Simulation summary

ordered Ba1.5Sr1.5BPO3 (#187) | DFT (LDA) | formation energy per atom: -2.63 eV per atom
BiNbO4 (C2) | r2SCAN+SOC | mean atomic volume: 15.5 Å³ per atom [lab value: BiNbO4 (P-1): volume = 13.55 Å³/atom (diffraction)]
CdInAsS (#160), +1.5% [0001] uniaxial strain, lateral dimensions fixed | DFT-r2SCAN | E(ε) − E(0): 1.726 meV atom⁻¹ | uniaxial tensile stress (negative in compression): 1.516 GPa
LaYW2N6 (#38) | DFT (LDA) | ΔH_mix relative to YWN3 (Cmcm) and LaWN3 (Cmcm): 17.95 meV atom⁻¹
CrB-type titanium monoboride | r2SCAN-L | mean atomic volume: 10.6 Å³ per atom [lab value: TiB (Pnma): volume = 10.67 Å³/atom (diffraction)]
zinc orthosilicate-III (#62), strained +4.5% in shear between [001] and [010] | DFT-r2SCAN | E(ε) − E(0): 3.321 meV atom⁻¹ | shear stress τ: 1.912 GPa
B2AsN (#115) | DFT (LDA) | frequency of the lowest Γ-point optical mode (negative values denote imaginary frequencies): 312.4 cm⁻¹
KNaCdS2 (#13) | DFT (LDA) | formation energy per atom: -0.89 eV per atom
TaNb3Ni2 (Fmm2) | MACE-MPA-0 (machine-learned potential) | compression modulus: 205 GPa
V2CIn (#194) | DFT-r2SCAN | theoretical density: 7.174 g cm⁻³ | avg. NN distance r_NN: 2.248 Å | lattice parameter a: 3.006 Å | lattice parameter c: 13.53 Å | ⟨d_NN⟩ (In site, 12-fold coordination): 2.957 Å
ordered In0.5Al0.25Ga0.25As0.5Sb0.5 (#6), under biaxial strain of +3% in the (001) plane | DFT-r2SCAN | maximum distance from In to its first-shell neighbors: 2.830 Å | strain perpendicular to the (001) plane: -1.607 %
A15 vanadium-gallium | DFT (LDA) (remark: doubtful: it includes the strain energy of another functional's geometry) | formation energy per atom: -0.19 eV per atom
CuBi2CrO6 (#12) | DFT-PBEsol (remark: doubtful) | frequency of the lowest Γ-point optical mode (negative values denote imaginary frequencies): -74.72 cm⁻¹
CsRbHgGeSe4 (I-4) | DFT-r2SCAN | theoretical density: 4.955 g cm⁻³ | avg. NN distance r_NN: 2.720 Å | lattice parameter a: 7.970 Å | lattice parameter c: 8.519 Å | mean interatomic distance between rubidium and its 4 nearest neighbouring atoms: 3.699 Å | mean interatomic distance between cesium and its 4 nearest neighbouring atoms: 3.483 Å
YHfInAl (#99) | MS-B86bl (remark: doubtful) | mean carrier speed at the Fermi energy: 3.386 10⁵ m/s
NaTlS (#156) | DFT-r2SCAN | theoretical density: 5.266 g cm⁻³ | avg. NN distance r_NN: 2.770 Å | lattice parameter a: 4.086 Å | lattice parameter c: 5.657 Å | ⟨d_NN⟩ (Na site, 3-fold coordination): 2.731 Å